Cu2HgSiSeS3 (Cm) was studied in DFT-HSE06, where its volume equals 20.3 Å³ per atom.

Within Tersoff (force field), GeSi2 (Imma) is found to have a volume of 20.8 Å³ per atom.

the Rb-Mg-Bi compound RbMgBi (P4/nmm) (-2.25% biaxial strain in the (110) plane) was studied in DFT-HSE06, where its volume equals 34.8 Å³ per atom.

La2SH4 (R-3m) was studied in DFT (LDA), where its volume equals 13.8 Å³ per atom.

tetradymite-type Bi2Se2Te (at 3 GPa) was studied in HSE06+D3(BJ), where its volume equals 27.3 Å³ per atom. When Bi2Se2Te (R-3m) at ambient pressure is measured, the volume is 29.43 Å³/atom (diffraction).

Within DFT-r2SCAN, Cd3Zn4Te7 (R3m) is found to have a volume of 31.4 Å³ per atom.

tetragonal PdO was studied in DFT-r2SCAN, where its volume equals 12.5 Å³ per atom. As measured, it has a volume of 12.23 Å³/atom (diffraction).

Zr3Si (zirconium silicide) (I4/mmm) was studied in vdW-DF-cx, where its volume equals 19.7 Å³ per atom.